{"compound": "RbCsBr2", "space_group": "P4/mmm, no. 123", "system": "constrained to the CsRbCl2 lattice", "method": "HSE06", "computed band gap [eV]": 5.84}
{"compound": "CdI2-type hafnium disulfide", "system": "biaxially strained by -2% in the (0001) plane", "method": "HSE06@PBE", "computed band gap [eV]": 1.56, "expt.": "unstrained HfS2 (CdI2-type layered hexagonal, P-3m1): band gap = 2.01 eV (single crystal, 300 K, optical absorption)"}